Simulation summary

Formula & Space group & System & Method & Remark & Result & measured \\
\hline
cubic GePdY (110) surface & F-43m & 9.1 Å film & PBEsol & doubtful & mean density of states in a window of roughly ±0.2 eV centred on E_F 0.468 states/eV per atom & - \\
tetragonal O6ReW & P4/mmm & - & PBE & - & mean density of states in a window of roughly ±0.4 eV centred on E_F 0.170 states/eV per atom & - \\
InGaN2 & Cm & (010) surface, 6.8 Å film & r2SCAN & - & calculated min. direct gap 1.140 eV & In0.5Ga0.5N (alloy, wurtzite, P63mc): band gap 1.75 eV (film, 295 K, optical absorption) \\
trigonal NNb & P-3m1 & O dopant on a N site, 1 in 18 & r2SCAN & - & a 2.921 Å; length of lattice vector c 5.865 Å; avg. dopant–NN distance (6 neighbors) 2.274 Å; atomic volume change ΔΩ/Ω_0 -0.005 % & - \\
HfZr2N3 & Immm & (001) surface, 19.4 Å film & PBE & - & work function Φ 2.96 eV & - \\
HfZr2TiO8 & I-4 & V substituting for Ti, 1 in 4 & r2SCAN & - & total magnetic moment per cell 0.999 μB; maximum site-projected spin moment 0.952 μB & - \\
monoclinic HfS4Zr & C2/m & isolated sheet, 2 layers & PBEsol & - & calculated energy gap 0.94 eV & - \\
α-TiCl3 & R-3 & sheet, 2 layers & LDA & - & work function Φ 5.32 eV & - \\